Within HSE06 hybrid DFT, Sr3Ti2SnO9 (No. 164) is found to have a unit-cell edge length a of 5.581 angstrom, a lattice parameter c of 6.845 angstrom, a density ρ of 5.588 g/cm^3 and an average distance from each atom to its closest neighbor of 2.112 angstrom.
Within HSE06 hybrid DFT, MnZn2CoSe4 (No. 111) (ε_[001] = +1.5%, uniaxial) is found to have a unit-cell edge length a of 5.778 angstrom, a lattice parameter c of 5.870 angstrom, a density ρ of 4.750 g/cm^3, an average distance from each atom to its closest neighbor of 2.525 angstrom, a minimum first-shell distance around Se of 2.520 angstrom and a longest Se bond length in the first coordination shell of 2.544 angstrom.
LaZrCo2Si2 (P-3m1) (-2% biaxial strain in the (0001) plane) was studied in r2SCAN meta-GGA, where its unit-cell edge length a equals 4.065 angstrom, its lattice parameter c equals 7.264 angstrom, its density ρ equals 6.456 g/cm^3, its average distance from each atom to its closest neighbor equals 2.545 angstrom, its longest Zr bond length in the first coordination shell equals 2.792 angstrom and its relative change in the (0001) interplanar spacing equals 2.007 %.
stannite Cu2CdSnSe4 (No. 121) (ε_[001] = +3%, uniaxial) was studied in r2SCAN meta-GGA, where its unit-cell edge length a equals 5.785 angstrom, its lattice parameter c equals 11.81 angstrom, its density ρ equals 5.662 g/cm^3, its average distance from each atom to its closest neighbor equals 2.477 angstrom, its minimum first-shell distance around Cd equals 2.662 angstrom and its longest Cd bond length in the first coordination shell equals 2.662 angstrom. In the lab, unstrained Cu2CdSnSe4 (tetragonal, I-42m) shows a = 5.832 Å and a density of 5.78 g/cm³ (calculated from lattice parameters, X-ray).
Within r2SCAN meta-GGA, bcc Ta ((111)-plane biaxial strain: -0.5%) is found to have a unit-cell edge length a of 3.302 angstrom, a density ρ of 16.69 g/cm^3, an average distance from each atom to its closest neighbor of 2.853 angstrom, a minimum first-shell distance around Ta of 2.853 angstrom, a longest Ta bond length in the first coordination shell of 2.879 angstrom and a relative change in the (111) interplanar spacing of 0.537 %. Measurements on unstrained Ta (Im-3m) find a density of 16600 kg/m³ (at STP). Measurements on unstrained Ta (bcc, Im-3m) find a = 3.3 Å (298 K).
MgGeO3 (P21/m) (+2.4% biaxial strain in the (001) plane) was studied in HSE06+D3, where its unit-cell edge length a equals 5.653 angstrom, its unit-cell parameter b equals 3.045 angstrom, its lattice parameter c equals 7.336 angstrom, its density ρ equals 3.872 g/cm^3, its average distance from each atom to its closest neighbor equals 1.799 angstrom and its minimum first-shell distance around O equals 1.726 angstrom. Experiment gives unstrained MgGeO3 (ilmenite, R-3) a density of 4.97 g/cm³.
Within r2SCAN meta-GGA, RbHS (P21/m) (+0.75% biaxial strain in the (010) plane) is found to have a unit-cell edge length a of 4.621 angstrom, a unit-cell parameter b of 5.109 angstrom, a lattice parameter c of 6.950 angstrom, a density ρ of 2.448 g/cm^3, an average distance from each atom to its closest neighbor of 1.922 angstrom and a minimum first-shell distance around S of 1.345 angstrom.
Sn5S2Te3 (No. 8) ((001)-plane biaxial strain: +2%) was studied in DFT (PBEsol), where its unit-cell edge length a equals 7.598 angstrom, its unit-cell parameter b equals 4.387 angstrom, its lattice parameter c equals 17.23 angstrom, its density ρ equals 6.083 g/cm^3, its average distance from each atom to its closest neighbor equals 2.891 angstrom and its minimum first-shell distance around S equals 2.758 angstrom.
Within r2SCAN meta-GGA, CuGaSe2 (No. 156) is found to have a unit-cell edge length a of 3.965 angstrom, a lattice parameter c of 6.497 angstrom, a density ρ of 5.468 g/cm^3 and an average distance from each atom to its closest neighbor of 2.377 angstrom. In the lab, CuGaSe2 (chalcopyrite, I-42d) shows a density of 5.56 g/cm³.
Within r2SCAN meta-GGA, CsCuSe (No. 63) (ε_[100] = +2.4%, uniaxial) is found to have a unit-cell edge length a of 5.670 angstrom, a unit-cell parameter b of 15.38 angstrom, a lattice parameter c of 5.118 angstrom, a density ρ of 4.098 g/cm^3, an average distance from each atom to its closest neighbor of 2.726 angstrom and a minimum first-shell distance around Se of 2.268 angstrom.
Al6Si5 (R-3c) (-0.8% biaxial strain in the (0001) plane) was studied in HSE06 hybrid DFT, where its unit-cell edge length a equals 11.19 angstrom, its lattice parameter c equals 11.52 angstrom, its density ρ equals 2.410 g/cm^3, its average distance from each atom to its closest neighbor equals 2.450 angstrom, its minimum first-shell distance around Si equals 2.369 angstrom and its longest Si bond length in the first coordination shell equals 2.589 angstrom.
Mg2ScSn (No. 123) (4 GPa) was studied in r2SCAN meta-GGA, where its unit-cell edge length a equals 4.279 angstrom, its lattice parameter c equals 4.465 angstrom, its density ρ equals 4.311 g/cm^3, its average distance from each atom to its closest neighbor equals 3.026 angstrom, its minimum first-shell distance around Mg equals 3.026 angstrom and its longest Mg bond length in the first coordination shell equals 3.092 angstrom.
In2GaAlAs4 (Pmm2) was studied in r2SCAN meta-GGA, where its unit-cell edge length a equals 4.156 angstrom, its unit-cell parameter b equals 4.161 angstrom, its lattice parameter c equals 11.81 angstrom, its density ρ equals 5.090 g/cm^3 and its average distance from each atom to its closest neighbor equals 2.531 angstrom.
Within r2SCAN meta-GGA, BAl6P6As (R3m) is found to have a unit-cell edge length a of 3.810 angstrom, a lattice parameter c of 65.73 angstrom, a density ρ of 2.613 g/cm^3 and an average distance from each atom to its closest neighbor of 2.294 angstrom.
Within r2SCAN meta-GGA, Zr2GaN (No. 12) is found to have a unit-cell edge length a of 5.648 angstrom, a unit-cell parameter b of 3.258 angstrom, a lattice parameter c of 7.233 angstrom, a density ρ of 6.877 g/cm^3, an average distance from each atom to its closest neighbor of 2.430 angstrom and a mean bond length at the Ga site for 12-fold coordination of 3.085 angstrom.
NaSnBr3 (No. 36) ((010)-plane biaxial strain: +1.5%) was studied in r2SCAN+rVV10, where its unit-cell edge length a equals 4.322 angstrom, its unit-cell parameter b equals 20.15 angstrom, its lattice parameter c equals 7.366 angstrom, its density ρ equals 3.948 g/cm^3, its average distance from each atom to its closest neighbor equals 2.864 angstrom and its minimum first-shell distance around Sn equals 2.717 angstrom.
Within r2SCAN meta-GGA, Sr4ZrPb3O12 (No. 2) ((010)-plane biaxial strain: +0.8%) is found to have a unit-cell edge length a of 5.897 angstrom, a unit-cell parameter b of 5.916 angstrom, a lattice parameter c of 8.384 angstrom, a density ρ of 7.126 g/cm^3, an average distance from each atom to its closest neighbor of 2.213 angstrom and a minimum first-shell distance around Sr of 2.504 angstrom.
Cs3RbTe2 (No. 115) was studied in r2SCAN meta-GGA, where its unit-cell edge length a equals 6.273 angstrom, its lattice parameter c equals 8.868 angstrom, its density ρ equals 3.519 g/cm^3 and its average distance from each atom to its closest neighbor equals 3.830 angstrom.
Within r2SCAN meta-GGA, MgHg6Se5Te2 (No. 160) ((0001)-plane biaxial strain: -0.8%) is found to have a unit-cell edge length a of 4.407 angstrom, a lattice parameter c of 76.39 angstrom, a density ρ of 7.282 g/cm^3, an average distance from each atom to its closest neighbor of 2.683 angstrom, a minimum first-shell distance around Mg of 2.565 angstrom and a longest Mg bond length in the first coordination shell of 2.745 angstrom.
SrCaS2 (R-3m) was studied in r2SCAN meta-GGA, where its unit-cell edge length a equals 4.150 angstrom, its lattice parameter c equals 20.35 angstrom, its density ρ equals 3.148 g/cm^3 and its average distance from each atom to its closest neighbor equals 2.910 angstrom.
Within r2SCAN meta-GGA, AlN (No. 136) (ε_[110] = -1.5%, uniaxial) is found to have a unit-cell edge length a of 5.247 angstrom, a lattice parameter c of 3.111 angstrom, a density ρ of 3.179 g/cm^3, an average distance from each atom to its closest neighbor of 1.859 angstrom, a minimum first-shell distance around N of 1.854 angstrom and a longest N bond length in the first coordination shell of 1.905 angstrom. Experimentally, unstrained AlN (phase not stated) has a density of 3.26 g/cm³ (298 K, hexagonal).
TaCo2Cu (No. 71) was studied in DFT (PBEsol), where its unit-cell edge length a equals 4.069 angstrom, its unit-cell parameter b equals 4.073 angstrom, its lattice parameter c equals 5.801 angstrom, its density ρ equals 12.52 g/cm^3, its average distance from each atom to its closest neighbor equals 2.499 angstrom and its mean bond length at the Ta site for 8-fold coordination equals 2.499 angstrom.
TaNbCo3Cu (No. 160) was studied in r2SCAN meta-GGA, where its unit-cell edge length a equals 4.789 angstrom, its lattice parameter c equals 11.44 angstrom, its density ρ equals 11.28 g/cm^3 and its average distance from each atom to its closest neighbor equals 2.483 angstrom.
Within r2SCAN meta-GGA, In3Ga2Al2P7 (No. 160) is found to have a unit-cell edge length a of 3.995 angstrom, a lattice parameter c of 68.77 angstrom, a density ρ of 3.955 g/cm^3 and an average distance from each atom to its closest neighbor of 2.402 angstrom.
AlVO4 (No. 13) was studied in r2SCAN meta-GGA, where its unit-cell edge length a equals 4.346 angstrom, its unit-cell parameter b equals 5.354 angstrom, its lattice parameter c equals 4.693 angstrom, its density ρ equals 4.316 g/cm^3, its average distance from each atom to its closest neighbor equals 1.804 angstrom and its lattice parameter β (conventional cell) equals 90.03 deg.
Cs3SO4F (No. 215) was studied in HSE06 hybrid DFT, where its unit-cell edge length a equals 5.967 angstrom, its density ρ equals 4.015 g/cm^3 and its average distance from each atom to its closest neighbor equals 2.145 angstrom.
Within r2SCAN meta-GGA, PtSnS (No. 29) is found to have a unit-cell edge length a of 6.167 angstrom, a unit-cell parameter b of 6.172 angstrom, a lattice parameter c of 6.144 angstrom, a density ρ of 9.824 g/cm^3 and an average distance from each atom to its closest neighbor of 2.501 angstrom. In experiments on PtSnS (orthorhombic), the density is 10.06 g/cm³ (X-ray density).
Cs2KRbPt2C4 (No. 8) ((010)-plane biaxial strain: -3%) was studied in HSE06 hybrid DFT, where its unit-cell edge length a equals 13.75 angstrom, its unit-cell parameter b equals 5.667 angstrom, its lattice parameter c equals 9.301 angstrom, its density ρ equals 5.155 g/cm^3, its average distance from each atom to its closest neighbor equals 2.147 angstrom and its minimum first-shell distance around Rb equals 3.250 angstrom.
Within HSE06 hybrid DFT, SrCO3 (No. 160) is found to have a unit-cell edge length a of 5.138 angstrom, a lattice parameter c of 8.619 angstrom, a density ρ of 3.732 g/cm^3, an average distance from each atom to its closest neighbor of 1.538 angstrom, a minimum first-shell distance around Sr of 2.555 angstrom and a longest Sr bond length in the first coordination shell of 2.747 angstrom. Experiment gives SrCO3 (strontianite, Pnma) a density of 3.7 g/cm³ (298 K).
Within r2SCAN meta-GGA, SnSi7 (No. 146) is found to have a unit-cell edge length a of 9.696 angstrom, a lattice parameter c of 5.812 angstrom, a density ρ of 3.320 g/cm^3 and an average distance from each atom to its closest neighbor of 2.371 angstrom.
Within r2SCAN meta-GGA, ScGe2 (No. 63) (ε_[001] = +1.2%, uniaxial) is found to have a unit-cell edge length a of 3.860 angstrom, a unit-cell parameter b of 14.98 angstrom, a lattice parameter c of 3.834 angstrom, a density ρ of 5.700 g/cm^3, an average distance from each atom to its closest neighbor of 2.693 angstrom and a minimum first-shell distance around Ge of 2.549 angstrom.
Within r2SCAN meta-GGA, InVO4-III ((100)-plane biaxial strain: +0.75%) is found to have a unit-cell edge length a of 5.716 angstrom, a unit-cell parameter b of 8.587 angstrom, a lattice parameter c of 6.694 angstrom, a density ρ of 4.644 g/cm^3, an average distance from each atom to its closest neighbor of 1.777 angstrom and a minimum first-shell distance around O of 1.659 angstrom. In the lab, InVO4 (Cmcm) shows a = 5.733, b = 8.501, c = 6.559 Å (powder XRD, on the paper's own axes). In the lab, unstrained InVO4 (phase not stated) shows a density of 4.61 g/cm³ (crystalline phase).